HISS predicts that rhombohedral Sr₂PtAl (R3m) (remark: without LO-TO splitting) has a highest phonon wavenumber at q = 0 (without LO–TO splitting) of 288 1/cm. r²SCAN predicts that tetragonal HfAg₂Au (I4/mmm) (remark: without LO-TO splitting) has a highest phonon wavenumber at q = 0 (without LO–TO splitting) of 164 1/cm. GGA-PBEsol predicts that cubic Mn₃Ir (Pm3̄m) (remark: without LO-TO splitting) has a highest phonon wavenumber at q = 0 (without LO–TO splitting) of 273 1/cm. SevenNet-0 (machine-learned potential) predicts that monoclinic Sr₆Ag₃AlSn₂ (C2) (-1% axial strain in the [001] direction) (remark: without LO-TO splitting) has a highest phonon wavenumber at q = 0 (without LO–TO splitting) of 211 1/cm. r²SCAN predicts that monoclinic Ga₃Al₂As₄Sb (Cm) (remark: without LO-TO splitting) has a highest phonon wavenumber at q = 0 (without LO–TO splitting) of 363 1/cm. GGA-PBEsol predicts that KAgC2 (P4/mmm) (-2.25% biaxial strain in the (110) plane) (remark: without LO-TO splitting) has a highest phonon wavenumber at q = 0 (without LO–TO splitting) of 2051 1/cm. Experiment gives unstrained KAgC2 (P4/mmm) a highest zone-centre phonon of 1963 cm⁻¹ (Raman). GFN1-xTB (tight binding) predicts that NbS2 (R-3m) (-0.5% biaxial strain in the (0001) plane) (remark: without LO-TO splitting) has a highest phonon wavenumber at q = 0 (without LO–TO splitting) of 360 1/cm. Experimentally, unstrained NbS2 (3-layer polytype, R3m) has a highest zone-centre phonon of 450 cm⁻¹ (Raman spectroscopy). r²SCAN predicts that tetragonal CdNbIr₂ (P4/mmm) (remark: without LO-TO splitting) has a highest phonon wavenumber at q = 0 (without LO–TO splitting) of 225 1/cm.